First-principles data

Calculations on Li in an interstitial position in orthorhombic Mn1 Ni5 (Cmmm) with DFT-r2SCAN yield a binding energy of one added Li atom of -3.05 eV, a voltage for one added Li atom of -3.05 V, a volume that one added Li atom takes up of 12.6 Å³ and a change of the cell's net moment with one Li atom added of -0.06 μB. Calculations on La3Mg3Ru2 (C2/m) with r²SCAN+rVV10 yield an elongation of the equilibrium shape of 1.03, a flatness of the equilibrium shape of 1.07, a share of the equilibrium shape on its main form of face of 17 %, a mean surface energy of the equilibrium shape of 0.919 J/m², a formation energy of a 5 nm particle of 0.017 eV per atom and a sphericity of the equilibrium shape of 0.95. With DFT-r2SCAN, we obtain for hexagonal Ag4 Mg5 (P6_3/mcm) a volume of 19 Å³ per atom. With DFT-r2SCAN, we obtain for cubic Ag1 Cu4 Sc1 (F-43m) a bulk modulus of 132 GPa. Calculations on tetragonal As1 In1 Ni6 (P4/mmm) (face: (0 0 1)) with a learned potential, on slabs that it relaxed and DFT didn't yield a mean surface energy of the equilibrium shape, from slabs that a learned potential relaxed and DFT didn't of 1.92 J/m², a share of the equilibrium shape on its main form of face, from slabs that a learned potential relaxed and DFT didn't of 54 %, a flatness of the equilibrium shape, from slabs that a learned potential relaxed and DFT didn't of 1.04, an elongation of the equilibrium shape, from slabs that a learned potential relaxed and DFT didn't of 1, a sphericity of the equilibrium shape, from slabs that a learned potential relaxed and DFT didn't of 0.94 and a share of the equilibrium shape on {001}, from slabs that a learned potential relaxed and DFT didn't of 5.3 %. Calculations on Sc5SiSe4 (I4/m) with DFT-PBEsol yield a formation energy of -1.5 eV per atom. With r²SCAN+rVV10, we obtain for monoclinic Na1 Sb1 Sn1 Te3 (C2/m) a net magnetic moment of 0.0 μB per atom. Calculations on monoclinic Ba2 O4 V1 (P2_1/c) with r²SCAN+U yield an energy of a vacancy of O in a face of 5.46 eV. Calculations on Y7Ni4ScF32 (Cm) with r²SCAN+U yield a volume of 13 Å³ per atom. Calculations on orthorhombic O4 Sr1 Tl1 V1 (P2_12_12_1) with DFT-r2SCAN yield a bulk modulus of 65 GPa. Calculations on rhombohedral Ga1 Mn1 V6(10-14) surface (R-3m) with DFT-r2SCAN yield a surface energy of 2.3 J/m². With DFT-r2SCAN, we obtain for orthorhombic Al1 Cu1 S1 Se1 (I2_12_12_1) a density of 4.21 g/cm³, an energy above competing phases of 9 meV/atom and a cohesive energy of 4.10 eV/atom. When MgSb2O6 (P42/mnm) is measured, the band gap is 4.05 eV (powder, UV-vis diffuse reflectance). Calculations on MgSb2O6 (P42/mnm) with G0W0 with the Bethe-Salpeter equation (from r²SCAN) yield a theoretical optical gap by G0W0 and the Bethe-Salpeter equation of 3.58 eV, an energy of the lowest direct exciton by G0W0 and the Bethe-Salpeter equation of 3.58 eV and a theoretical binding energy of the exciton that the optical gap counts of 0.29 eV. With r²SCAN, from the elastic constants, we obtain for tetragonal Hf1 N2 Ti1 (P4/mmm) a longitudinal sound speed of a polycrystal of 7.32 km/s, a shear sound speed of a polycrystal of 4.29 km/s and a Debye temperature from the elastic constants of 639 K. Experimentally, Bi4S3 (R-3m) has a density of 7.97 g/cm³ (ikunolite, natural mineral, about 8% of S replaced by Se, X-ray cell). With DFT-r2SCAN, we obtain for ikunolite (Bi4S3) (R-3m) a density of 7.32 g/cm³, an energy above competing phases of 38 meV/atom, a cohesive energy of 2.84 eV/atom and a states at Fermi level of 0.09 per eV per atom. With DFT (LDA), we obtain for orthorhombic Bi1 S2 Sc4 (Pnma) a density of 5.52 g/cm³, an energy above competing phases of 19 meV/atom and a states at Fermi level of 0.68 per eV per atom. With DFT-r2SCAN, we obtain for the (311) surface of YNi2 (Fd-3m) (no spin) a surface energy of 1.6 J/m². Calculations on interstitial O in CoO2 (C2/m) with r²SCAN+U yield a binding energy of one added O atom of -1.17 eV, a volume that one added O atom takes up of 9.1 Å³, a change of the cell's net moment with one O atom added of 0.00 μB and a size of the change of volume on adding one O atom of 9.12 Å³. Calculations on rhombohedral In1 Te3 Y1 (R3m) with DFT-r2SCAN yield a density of 5.34 g/cm³, an energy above competing phases of 19 meV/atom and a cohesive energy of 3.72 eV/atom. Calculations on the (100) surface of YHf3N (Pm-3m) with DFT-r2SCAN yield a surface energy of 1.4 J/m². Calculations on sederholmite (NiSe) with r²SCAN+rVV10 yield a bulk modulus of 100 GPa. In experiments on O1 Ti3 (P-31c), the volume is 13.72 Å³/atom (diffraction). Calculations on trigonal O1 Ti3 (P-31c) with DFT-r2SCAN yield a volume of 14 Å³ per atom. With r²SCANh, we obtain for trigonal Mg7 O12 Sn1 Zn4 (P3m1) a formation energy of -2.2 eV per atom. With DFT-r2SCAN, we obtain for orthorhombic Ag1 Cu1 S1(110) surface (Pnma) an ionization potential of 5.5 eV. With a search for surface states (r²SCAN), we obtain for cubic Cd2 O7 Sb2 (Fd-3m) (remark: a learned potential puts a cut that couldn't be used 0.14 J/m² lower) a theoretical semilocal surface band gap of 0.00 eV. With DFT-r2SCAN, we obtain for tetragonal As2 Zn1 (P4_32_12) a shear modulus of 36 GPa and a Young's modulus of 90 GPa. Experiment gives MgSiO3 (enstatite, Pbca) a band gap of 8.8 eV (300 K, normal-incidence specular reflectance). With DFT-HSE06, we obtain for ilmenite-type MgSiO3 a theoretical least direct gap of 8.25 eV. With DFT-r2SCAN, we obtain for tetragonal Mg4 O5 Zn1 (I4/m) a formation energy of -2.7 eV per atom. With DFT-r2SCAN, we obtain for Er6InGa2 (Immm) a volume of 26 Å³ per atom. With DFT-r2SCAN, we obtain for KNaGdTaO5 (P4/nmm) a volume of 15 Å³ per atom. With DFT-r2SCAN, we obtain for orthorhombic Cd3 Sr2 (Cmcm) a net magnetic moment of 0.0 μB per atom. Calculations on tetragonal Bi2 O1 S2 (P4/nmm) with r²SCAN+rVV10 yield a shear modulus of 31 GPa and a Young's modulus of 82 GPa.